Calculated properties

crystal, symmetry, system, observed, theory, remark, result
"GaAs doped to 10^17 cm⁻³ with beryllium, grown at 650 °C in 10^−1 bar of hydrogen with the anion chemical potential a fraction 0.4 of the way from the anion-poor to the anion-rich limit, and subsequently annealed at 550 °C", -, -, -, our DFT code (r²SCAN), an upper limit, log10 of the compensating charge density in e/cm³ 12
rock salt calcium monosulfide, "Fm-3m, No. 225", -, formation enthalpy -480 kJ/mol (298 K), r2SCAN, -, E_f -2.46 eV per atom
"ZnTe with 10% CdTe, doped with 10^19.6 cm⁻³ P, grown at 1000 °C with anion share 0.33 and 10^0 bar of hydrogen, annealed at 400 °C", -, -, -, VASP (PBEsol with hybrid band edges), -, log10 of the free hole concentration p in cm⁻³ 19.56; log10 of the compensating charge density in e/cm³ 18.52; log₁₀ solid solubility (cm⁻³) 19.24; supersaturation Δμ 0.182 eV
orthorhombic Ga2SeS2, "Imm2, No. 44", (110) facet, -, r²SCAN+rVV10, -, depth of the conduction band minimum below the vacuum level in semilocal DFT 4.51 eV; semilocal ionization energy 5.63 eV
"HfO2: polar orthorhombic HfO2 with 1 Al, 1 La and 1 O added, and 2 Hf removed, in charge state −2, structure 9a4edd", -, -, -, our DFT code (PBEsol), -, total energy change from the initial state -0.28 eV
Rb2BaZnF6, P21, -, -, r2SCAN, -, magnetic moment per atom 0.00 μ_B/atom
rhombohedral discandium trisulfide (Sc2S3), "R-3c, No. 167", (01-12) facet, -, r2SCAN, -, ionization energy calculated with the slab's functional 6.01 eV; electron affinity (EA) from the exchange-correlation functional used for the slab 4.11 eV
monoclinic Pt9Au, "C2/m, No. 12", -, -, r²SCAN+rVV10, -, E_f 0.02 eV per atom
trigonal Nb3C2S2, "P-3m1, No. 164", -, -, r2SCAN, -, E_f -0.87 eV per atom
orthorhombic Hf3P2, "Pnma, No. 62", (011) facet, -, r2SCAN, -, surface formation energy 1.99 J m⁻²
CH2BrI model, -, -, -, Quantum ESPRESSO (B86bPBE-XDM), -, E_lattice 57.2 kJ/mol
monoclinic Ba2GdPaO6, "P21/c, No. 14", -, -, r2SCAN, the magnetic order is undecided, "largest atom-resolved magnetic moment 6.85 μB; magnetization 0.00 T; lowest energy among non-FM spin configurations, referenced to FM 0.0 meV per magnetic atom"
"AlN: AlN with 2 O added and 3 N removed, in charge state +2, structure 45ce17", -, -, -, r2SCAN, -, total energy change from the initial state -0.43 eV
orthorhombic LaIrAl, "Pnma, No. 62", -, -, r2SCAN, -, E_f -0.89 eV per atom
tetragonal Co2PbP2, "I4/mmm, No. 139", -, -, r2SCAN, -, volume 16.5 Å³ per atom
triclinic Ba2Ag6S5, "P-1, No. 2", -, -, r2SCAN, -, magnetic moment per atom 0.00 μ_B/atom
orthorhombic YBiCl6, "Amm2, No. 38", -, -, "r²SCAN+rVV10, averaged at 300 K", -, mean hole effective mass m_h* 2.02 mₑ
monoclinic Tl2CdCl4, "P21, No. 4", -, -, r²SCAN+rVV10, -, density 5.16 g/cm^3; energy above the lowest-energy combination of other phases 73 meV/atom; E_coh per atom 2.87 eV per atom
tetragonal BaRh4Ge3, "P4/mmm, No. 123", -, -, r2SCAN, -, volume 18.9 Å³ per atom
tetragonal Zr2Co, "I4/mcm, No. 140", (211) facet, -, r2SCAN, -, electron work function 3.87 eV
orthorhombic Ca3PtGe2, "Pnma, No. 62", -, -, "a learned potential, on a structure that the potential relaxed and DFT didn't", -, "equilibrium volume V_0 from ML force field relaxation only (no DFT relaxation) 24.91 Å³ per atom; E_f (MLIP energy and geometry, not DFT-relaxed) -0.713 eV per atom; ΔE_MLIP vs. competing phases (MLIP-relaxed, not DFT-relaxed) 74 meV/atom"
monoclinic YCo3, "C2/m, No. 12", -, -, r2SCAN, -, density 7.48 g/cm^3; E_coh per atom 4.67 eV per atom; electronic DOS g(E_F) 0.77 per eV per atom
hexagonal ScRhP, "P-62m, No. 189", -, -, "r²SCAN, for its lowest face", -, surface formation energy per unit area 1.41 J m⁻²; work function Φ 3.94 eV
rhombohedral AuThN, "R-3m, No. 166", -, -, HSE06, -, calculated band gap 0.27 eV